1. Zn-Pb compound Zn5Pb (space group R32): PET-OMAD-S (machine-learned potential) (remark: without LO-TO splitting) highest phonon wavenumber at q = 0 (without LO–TO splitting) 186 cm⁻¹
2. AlB3N4 (space group Pmm2), at 2 GPa: HSE06 calculated band gap 3.81 eV
3. Ta-W-Mo compound TaW3Mo2 (space group Amm2): r2SCAN cell length a 3.186 Å, unit cell dimension b 4.514 Å, unit cell dimension c 13.49 Å, crystallographic density Dx 15.82 g/cc, ⟨dNN⟩ 2.738 Å, shortest W–X distance (X in the first shell) 2.725 Å
4. vanadium tungsten oxide VWO5 (space group Amm2): PW91 (remark: doubtful: it includes the strain energy of another functional's geometry) heat of formation -2.32 eV/atom
5. indium aluminum arsenide In2AlAs3 (space group P3m1), at the lattice parameters of In2AlSb3: PET-OMat-S (machine-learned potential) bulk modulus B0 16 GPa
6. Ru-Pt compound Ru3Pt (space group P-6m2), ε_biax = -1.5% in the (0001) plane: PBEsol out-of-plane strain normal to (0001) 1.125 %
7. Ga2CS (space group P3m1): LDA electron effective mass m* 0.38 m₀
8. 15R-SiC (space group R3m), +1% biaxial strain in the (0001) plane, other dimensions held: PBEsol lowest q = 0 optical phonon frequency ν_opt (minus sign if imaginary) 161.5 cm⁻¹, orientationally averaged electronic relative permittivity εr,∞ 7.237, orientationally averaged refractive index in the long-wavelength limit 2.690, extraordinary minus ordinary refractive index 0.037 [observed: SiC (15-layer polytype, R3m): size of the birefringence 0.0474 (doped, at 584 nm, interference fringes in a prism); unstrained SiC (15R, R3m): electronic permittivity 6.52 (in the basal plane, 300 K), refractive index 2.65 (in the basal plane)]
9. strontium zirconium oxide Sr4ZrO6 (space group R-3c): SevenNet-l3i5 (machine-learned potential) bulk modulus B0 85 GPa
10. Ge2HfZrO6 (space group P4mm): r2SCAN calculated band gap 1.66 eV
11. tetragonal perovskite BTO: WC calculated minimum direct band gap 2.086 eV [observed: smallest direct gap 3.05 eV (tetragonal, single crystal, 298 K, from k^2 extrapolation, optical absorption edge)]
12. ScGe2SbSe5 (space group P3m1): rVV10 atomic volume 25.1 Å^3/atom